| formula | symmetry | case | method | result | expt. |
|---|---|---|---|---|---|
| AlGeO3 | P-31m | - | AFQMC on the volume (with the RPA's size correction and r2SCAN's curve) | bulk modulus by AFQMC 154.8 GPa; volume by AFQMC 11.67 Å³ per atom | - |
| KNi2S2 | I4/mmm | spin-unpolarized | r²SCAN | volume 17.8 Å³ per atom | KNi2S2 (I4/mmm): volume 18.44 Å³/atom (diffraction) |
| BaZr2F10 | C2/c | - | r²SCAN | bulk modulus 39 GPa | - |
| Cu3Se2 | P-421m | - | PBEsol | shear modulus 23 GPa; Young's modulus 63 GPa | - |
| Mg6VO8 | Fm-3m | - | HSE06 | net magnetic moment 0.00 μB per atom | - |
| Y2TiWO8 | C2 | - | r²SCAN | formation energy -3.33 eV per atom | - |
| CaMn2O4 | Pbcm | - | r2SCAN+U | volume 10.9 Å³ per atom | volume 10.82 Å³/atom (20 K, diffraction) |
| ZrSn2Se4 | Pbam | - | r2SCANh | volume 30.5 Å³ per atom | - |
| Na2SiP2 | Ibam | - | r²SCAN | net magnetic moment 0.00 μB per atom | - |
| Y2MnRu3 | P6_3/mmc | (0001) face | r²SCAN | surface energy 1.69 J/m² | - |
| Co3Al2B2 | Cmmm | - | r²SCAN | calculated band gap 0.00 eV | - |
| SrBi2O6 | P-31m | (10-11) face | r²SCAN | surface energy 0.78 J/m² | - |
| Ag2I3Cl | P-1 | - | HSE06 | calculated band gap 1.75 eV | - |
| Ga4Sn3O12 | P-1 | - | HSE06 | calculated band gap 3.47 eV | - |
| TbAuGe | P63mc | - | r²SCAN | volume 20.9 Å³ per atom | - |
| CaGaAs | Pnma | - | r²SCAN | shear modulus 29.3 GPa; Young's modulus 74 GPa | - |